Calculated properties

## olivine-type LiNiPO4
r2SCAN+U results
V/N: 10 Å^3/atom
expt.: volume 9.81 Å³/atom (diffraction)

## monoclinic AgMg3(CO3)4 (C2)
DFT-r2SCAN results
net magnetic moment μ: 0.0 μ_B/atom